Simulation summary

compound & symmetry & case & method & remark & result & experiment \\
\hline
cubic Ti$_3$AlC & Pm$\bar{3}$m & -0.75% isotropic strain within the (001) plane & optB88-vdW & - & density of states within about 0.2 eV of the Fermi level 0.598 states/eV per atom & - \\
rhombohedral MoTaC$_2$ & R3m & - & r²SCAN & - & density of states within about 0.2 eV of the Fermi level 0.603 states/eV per atom; mean Fermi velocity 3.862 10⁵ m/s; Drude plasma energy (mean over directions) 4.688 eV; Drude plasma energy (in the basal plane) 4.528 eV; Drude plasma energy (along c) 4.992 eV; resistivity times mean free path, ρλ (mean over directions) 10.03 10⁻¹⁶ Ω m² & - \\
trigonal WMoN$_2$ & P3m1 & - & r2SCAN+rVV10+SOC & - & density of states within about 0.2 eV of the Fermi level 0.613 states/eV per atom; mean Fermi velocity 3.735 10⁵ m/s & - \\
PtTe & P63/mmc & on the lattice of ZrTe & r²SCAN & doubtful & density of states within about 0.2 eV of the Fermi level 0.750 states/eV per atom; mean Fermi velocity 5.167 10⁵ m/s; Drude plasma energy (mean over directions) 6.215 eV; Drude plasma energy (along c) 7.402 eV & - \\
V & Im-3m & +1% uniaxial strain along [001] & GGA-PBE & - & density of states within about 0.2 eV of the Fermi level 1.802 states/eV per atom; mean Fermi velocity 3.877 10⁵ m/s; Drude plasma energy (mean over directions) 8.023 eV; Drude plasma energy (in the basal plane) 8.050 eV; Drude plasma energy (along c) 7.969 eV; resistivity times mean free path, ρλ (mean over directions) 3.515 10⁻¹⁶ Ω m² & unstrained V (Im-3m): plasma energy 4.9 eV (295 K, Drude fit), plasma energy 5.29 eV (from infrared Drude fit, optical), plasma energy 5.16 eV (Drude fit by eye to infrared optical constants) \\
tetragonal Mo$_2$ZrTiN$_4$ & P4mm & - & r²SCAN & - & density of states within about 0.2 eV of the Fermi level 0.612 states/eV per atom & - \\
cubic WRu$_2$Ag & Fm$\bar{3}$m & - & r2SCAN+SOC & - & density of states within about 0.2 eV of the Fermi level 0.915 states/eV per atom; mean Fermi velocity 3.222 10⁵ m/s & - \\
anti-NiAs-type niobium mononitride & - & -2.4% isotropic strain within the (0001) plane & GGA-PBEsol & - & density of states within about 0.2 eV of the Fermi level 0.178 states/eV per atom; mean Fermi velocity 4.545 10⁵ m/s; Drude plasma energy (mean over directions) 3.225 eV; Drude plasma energy (in the basal plane) 3.037 eV; Drude plasma energy (along c) 3.572 eV; resistivity times mean free path, ρλ (mean over directions) 23.40 10⁻¹⁶ Ω m² & NbN (Fm-3m): plasma energy 8.89 eV (film, Drude-Lorentz fit to a published dielectric function), plasma energy 10.6 eV (film, ellipsometry), plasma energy 9.15 eV (film, Drude-Lorentz fit to a published dielectric function) \\
ε-tantalum mononitride & P$\bar{6}$2m & at p = 3 GPa & GGA-PBE & - & density of states within about 0.2 eV of the Fermi level 0.090 states/eV per atom & - \\
cubic ZrNbMo$_2$ & Fm$\bar{3}$m & - & GGA-PBEsol & doubtful & density of states within about 0.2 eV of the Fermi level 1.051 states/eV per atom & - \\
orthorhombic elemental gallium (Ga) & Cmce & sheared by +1.8% between the [010] and [001] axes & LDA (VWN) & - & density of states within about 0.2 eV of the Fermi level 0.215 states/eV per atom; mean Fermi velocity 7.742 10⁵ m/s & - \\
tetragonal TiTaIr$_2$ & P4/mmm & - & r²SCAN & - & density of states within about 0.2 eV of the Fermi level 0.566 states/eV per atom; mean Fermi velocity 4.589 10⁵ m/s; Drude plasma energy (mean over directions) 5.352 eV; Drude plasma energy (in the basal plane) 5.882 eV; Drude plasma energy (along c) 4.090 eV; resistivity times mean free path, ρλ (mean over directions) 10.59 10⁻¹⁶ Ω m² & - \\
rock-salt TaC & Fm-3m & +3.6% uniaxial strain along [001], other dimensions held & GGA-PBEsol & - & density of states within about 0.2 eV of the Fermi level 0.325 states/eV per atom; mean Fermi velocity 9.331 10⁵ m/s; Drude plasma energy (mean over directions) 8.075 eV; Drude plasma energy (in the basal plane) 8.152 eV; Drude plasma energy (along c) 7.921 eV; resistivity times mean free path, ρλ (mean over directions) 7.146 10⁻¹⁶ Ω m² & unstrained TaC (Fm-3m): plasma energy 7.9 eV (fit to optical phase data) \\
AlB2-type MgB2 & P6/mmm & -0.5% uniaxial strain along [11-20] & GGA-PBEsol & - & density of states within about 0.2 eV of the Fermi level 0.231 states/eV per atom; mean Fermi velocity 8.495 10⁵ m/s; Drude plasma energy (mean over directions) 7.137 eV; resistivity times mean free path, ρλ (mean over directions) 8.909 10⁻¹⁶ Ω m²; energy relative to the unstrained cell 0.258 meV/atom; uniaxial stress, positive in tension -2.065 GPa & unstrained MgB2 (P6/mmm): plasma energy 6.3 eV (in the basal plane, 295 K, ellipsometry and reflectivity) \\
K & Im-3m & +2% uniaxial strain along [110] & r²SCAN & - & density of states within about 0.2 eV of the Fermi level 0.703 states/eV per atom; mean Fermi velocity 8.962 10⁵ m/s; Drude plasma energy (mean over directions) 4.248 eV; resistivity times mean free path, ρλ (mean over directions) 22.86 10⁻¹⁶ Ω m²; energy relative to the unstrained cell -0.371 meV/atom; uniaxial stress, positive in tension 0.011 GPa & unstrained K (Im-3m): plasma energy 3.9 eV \\
hexagonal titanium diboride & - & at p = 5 GPa & GGA-PBEsol & - & density of states within about 0.2 eV of the Fermi level 0.123 states/eV per atom; shear modulus (Hill average) 283.1 GPa; Young's modulus (Hill average) 637.7 GPa; elastic constant C11 711.4 GPa; elastic constant C12 80.36 GPa; elastic constant C13 123.9 GPa & TiB2 (P6/mmm): C12 49 GPa (by resonant ultrasound spectroscopy, on a single crystal); TiB2 (P6/mmm) at ambient pressure: shear modulus 263 GPa, Young's modulus 551 GPa (298 K), C11 654.4 GPa (single crystal, 300 K), C13 93 GPa (single crystal, dynamic resonance) \\